Simulation summary

HSE06 run on K₂Cd(SeO₃)₂ (space group R3̄m, #166) finished: computed minimum direct band gap = 5.68 eV
r2SCAN with independent particles and G0W0's gap, where absorption reaches 1 per μm run on KTaMoO₆ (space group R3m, #160), gap: G0W0, wavelength: 285, thickness: 500 finished: photon energy at which the absorption coefficient reaches 1 μm⁻¹ = 3.01 eV
r2SCAN+rVV10 run on Li2RhIr (space group Pnma) finished: current spin polarisation (positive for majority spin) = 0.0 %, root-mean-square Fermi speed ⟨v_F²⟩^(1/2) = 6.70 10⁵ m/s, min. plasma freq. over all directions = 0.46 eV, product of bulk resistivity and electron mean free path = 8.1 10⁻¹⁶ Ω m², product of bulk resistivity and mean free path along the most favourable axis = 4.9 10⁻¹⁶ Ω m², ω_p (maximum over directions) = 9.18 eV
r2SCAN+rVV10 run on LuScW₂N₆ (space group R3, #146) finished: frequency of the lowest-lying optic mode at the zone centre = 122 cm-1, highest Γ-point phonon frequency including LO–TO splitting = 973 cm-1
HSE06 run on PbSnBr2 (space group R-3m) finished: computed energy band gap = 0.00 eV
r2SCAN+rVV10 run on LiGeBO₄ (space group P6₃, #173) finished: frequency of the lowest-lying optic mode at the zone centre = 68 cm-1, highest Γ-point phonon frequency including LO–TO splitting = 1170 cm-1
PBEsol run on LaAcC₄ (space group C2/m, #12) finished: αK_T (PBEsol, 300 K) = 2.69 MPa/K
PBEsol run on gamma-CuTi-type TiAg finished: 300 K nanowire resistivity for a square cross section 8 nm on a side = 17.5 μΩ cm
r2SCAN+U run on MoF₃ (space group R3̄c, #167) finished: magnetization M = 0.00 μB/atom
r2SCAN+rVV10 run on KBS₂ (space group R3̄c, #167) finished: computed minimum direct band gap = 3.00 eV
r2SCAN run on BaGaSbO (space group Pmc2₁, #26) finished: magnetization M = 0.00 μB/atom
r2SCAN run on Mg₂ZnF₆ (space group P321, #150) finished: energy above the convex hull of competing phases = 19 meV per atom
PBE run on Ba₄CdSi₆ (space group P6̄m2, #187) finished: current spin polarisation (positive for majority spin) = 0.0 %, ratio of the largest to the intermediate principal plasma frequency = 1.4
r2SCAN run on RbNb₄O₆ (space group P4/mmm, #123) finished: V/N = 13.1 Å^3/atom
r2SCAN run on MgCdPtO4 (space group Imma) finished: ρ_calc = 7.72 g/cm³, energy above the convex hull of competing phases = 0 meV per atom, E_coh = 4.37 eV/atom
HSE06 run on Ba₂PdTe (space group R3̄m, #166) finished: computed energy band gap = 1.13 eV
r2SCAN+rVV10 run on NaTlI (space group Cmcm, #63) finished: ρ_calc = 6.01 g/cm³, energy above the convex hull of competing phases = 96 meV per atom, E_coh = 2.53 eV/atom, DOS at E_F = 0.26 per eV per atom
r2SCAN run on Ag₃Ir(CN)₆ (space group Cm, #8) finished: electronic contribution to the dielectric constant = 2.90, frequency of the lowest-lying optic mode at the zone centre = -5 cm-1, highest Γ-point phonon frequency including LO–TO splitting = 2306 cm-1
r2SCAN run on Sr₃CrN₃ (space group P6₃/m, #176) finished: V/N = 19.5 Å^3/atom
r2SCAN+U run on gamma-LiFeO₂ finished: maximum atomic magnetic moment μ_max = 3.96 μ_B, magnetization = 0.00 T, ferromagnetic stabilization energy relative to the lowest competing magnetic order = -176 meV per magnetic atom [measured: ordered moment 4.5 μB (tetragonal, for Fe, 77 K)]
r2SCAN run on RbBe₂F₅ (space group C2, #5) finished: ρ_calc = 2.93 g/cm³, energy above the convex hull of competing phases = -10 meV per atom, E_coh = 5.03 eV/atom
HSE06+D3 run on Ta₂O₅ (space group C2/m, #12) finished: computed minimum direct band gap = 4.64 eV, ρ_calc = 7.71 g/cm³, energy above the convex hull of competing phases = 26 meV per atom [measured: Ta2O5 (Amm2): band gap 4.0 eV (powder, diffuse reflectance); Ta2O5 (orthorhombic): density 8 g/cm³]
GW (G0W0@r2SCAN) run on TeOF₂ (space group Cmcm, #63), start: r²SCAN finished: computed energy band gap = 5.53 eV
r2SCAN+rVV10 run on RbSeCN (space group Cm) finished: ρ_calc = 3.14 g/cm³, energy above the convex hull of competing phases = 177 meV per atom, E_coh = 4.40 eV/atom
r2SCAN run on SnNb2O6 (space group C2/c) finished: largest principal effective mass of holes = 5.33 m₀, vertical energy spacing from the valence band edge to the next band below = 1.21 eV, smallest vertical gap to the next band up among states near the conduction band edge = 0.09 eV, minimum VB1–VB2 splitting over states near the VBM = 1.00 eV, absolute CBM offset between spin channels = 0.00 eV, depth of the highest opposite-spin valence state below the valence band maximum = 0.00 eV
r2SCAN run on TbMgNiH4 (space group P213) (remark: 4f moments left out) finished: magnetization M = 0.00 μB/atom
PBEsol run on LaCd₂Al₂ (space group I4/mmm, #139) finished: ρ_calc = 6.17 g/cm³, DOS at E_F = 0.34 per eV per atom
phonons alone in PBEsol, at 300 K run on Ta₂MoOs (space group Fm3̄m, #225) finished: electron mean free path at 300 K = 28.6 nm
r2SCAN run on KBaBi₂O₆ (space group Fm3̄m, #225) finished: current spin polarisation (positive for majority spin) = 0.0 %, min. plasma freq. over all directions = 3.93 eV, ω_p (maximum over directions) = 3.93 eV, product of bulk resistivity and electron mean free path = 36.8 10⁻¹⁶ Ω m², product of bulk resistivity and mean free path along the most favourable axis = 36.8 10⁻¹⁶ Ω m², ρλ along the worst axis = 36.8 10⁻¹⁶ Ω m²
r2SCAN, of the electrons alone, at long wavelengths run on KLi₃(NO₃)₄ (space group R32, #155) finished: refraction index = 1.547, optical birefringence = 0.219
r2SCAN+rVV10 run on Cu₂Ga₂Se₃S (space group C2, #5) finished: ρ_calc = 5.37 g/cm³, energy above the convex hull of competing phases = 4 meV per atom, E_coh = 3.78 eV/atom
r2SCAN run on Ag₇Sn (space group P6̄m2, #187) finished: formation enthalpy = 0.01 eV/atom